Calculated properties

* trigonal Te (P3121), +0.75% uniaxial strain along [1-100]: PBEsol lowest zone-center optical phonon frequency (negative if imaginary) 81.15 cm-1
* wurtzite CuCl (P63mc), -0.8% uniaxial strain along [1-100]: revPBE mean atomic volume 22 Å³/atom; vs experiment: unstrained CuCl (P63mc): volume = 21.25 Å³/atom (diffraction)
* Ti2WMoS8 (P3m1): LDA calculated Eg 0.0 eV
* WSnS4 (Imma), +1% uniaxial strain along [010]: r2SCAN electronic DOS in a window of about ±0.4 eV centered on the Fermi energy 0.358 states/eV per atom, energy relative to the unstrained structure 0.285 meV per atom, uniaxial normal stress (compression negative) 0.392 GPa
* K2NiF4-type Sr2ZrO4: PBEsol mean atomic volume 15 Å³/atom
* CsHgVF6 (Imma): PBE+U enthalpy of formation -2.7 eV/atom
* 4H-SiC: PBEsol calculated Eg 2.1 eV; vs experiment: band gap = 3.26 eV (4H polytype)
* TiCrC2 (R-3m, No. 166), -1.2% axial strain in the [0001] direction: PET-OMat-S (machine-learned potential) (remark: without LO-TO splitting) highest optical phonon frequency at Γ 692 cm-1
* TiWAl2 (Cmmm, No. 65): WC (remark: doubtful: it includes the strain energy of another functional's geometry) enthalpy of formation -0.2 eV/atom
* TiTaRu2 (P4/mmm, No. 123), +2% axial strain along [001] at fixed cross-section: PBE (remark: without LO-TO splitting) highest optical phonon frequency at Γ 261 cm-1
* zincblende GaP: GW (G0W0@PBE) calculated smallest direct gap 2.701 eV; vs experiment: smallest direct gap = 2.9 eV (0 K)
* Ba3PbS4 (Pm-3m, No. 221): r2SCAN calculated smallest direct gap 2.070 eV
* NaMn2InS4 (I-42m): HSE06 net magnetization 0.0 μB/atom
* In5P2As3 (Imm2), +1% biaxial strain in the (010) plane: GFN1-xTB (tight binding) mean atomic volume 28 Å³/atom
* ZnSiO3 (Pbcm, No. 57): r2SCAN mean atomic volume 14 Å³/atom; vs experiment: ZnSiO3 (C2/c): volume = 11.05 Å³/atom (diffraction)
* NbZrC2 (P4/nmm): PBEsol mean atomic volume 12 Å³/atom
* In3GaSe3S, sheet, -2.4% biaxial strain in its plane: r2SCAN (remark: doubtful) effective mass of electrons 0.63 m_0
* NbZr3O8 (Pmm2): LDA mean atomic volume 11 Å³/atom
* AgGaS2 (I-42d, No. 122), cell parameters taken from AgGaSe2: PBEsol calculated smallest direct gap 0.549 eV; vs experiment: unstrained AgGaS2 (I-42d): band gap = 2.58 eV
* SbAsN2, isolated sheet, isotropic in-plane strain of +2.25%: PW91 EA 3.2 eV
* Na2Zr2MnF14 (C2/m, No. 12): PBE+U a-axis lattice constant 9.096 Å, b lattice parameter 6.911 Å, c-axis length 9.324 Å, β angle of the conventional unit cell 92.90 °
* Cd4SSe2Te (P3m1, No. 156), (0001) biaxial strain, ε∥ = +1%, ε⊥ = 0: HSE06 calculated smallest direct gap 0.633 eV
* HfTaN2 (P-6m2): PBEsol electronic DOS in a window of about ±0.2 eV centered on the Fermi energy 0.314 states/eV per atom, Fermi-surface average of vF 5.055 10⁵ m/s
* SiGe (R-3m), -0.5% biaxial strain in the (11-20) plane: Tersoff (force field) (remark: without LO-TO splitting) highest optical phonon frequency at Γ 509 cm-1; vs experiment: Si0.5Ge0.5 (diamond-type random alloy, Fd-3m): highest zone-centre phonon = 490 cm⁻¹ (film, 300 K, Raman scattering)
* Zr3P2S3 (P-62m): PBE electronic DOS in a window of about ±0.2 eV centered on the Fermi energy 0.196 states/eV per atom
* InGa2N3 (P6_3mc, No. 186), +3% axial strain in the [11-20] direction: PBEsol energy relative to the unstrained structure 7.048 meV per atom, uniaxial normal stress (compression negative) 6.172 GPa
* CaYScTe2Se2 (P2/m, No. 10): PBEsol (remark: doubtful) effective mass of electrons 0.32 m_0
* WSnSe4, isolated sheet: rSCAN work function 5.3 eV
* Cd3PbSe4 (Amm2, No. 38): AM05 enthalpy of formation -0.5 eV/atom
* Pd2Ir2GeSi3 (Pm, No. 6): PET-OMat-S (machine-learned potential) enthalpy of formation -0.6 eV/atom
* MnFeCo6 (P4/mmm, No. 123), -0.8% axial strain in the [110] direction: LDA a-axis lattice constant 3.377 Å, c-axis length 6.813 Å, crystal density 9.923 g/cm3, average nearest-neighbor distance ⟨dNN⟩ 2.379 Å, minimum first-shell coordination distance d_min of Fe 2.379 Å, longest Fe–X distance (X = first-shell neighbor) 2.413 Å
* TaHfN (P31m, No. 157), cell parameters taken from TaNbN: LDA calculated Eg 0.0 eV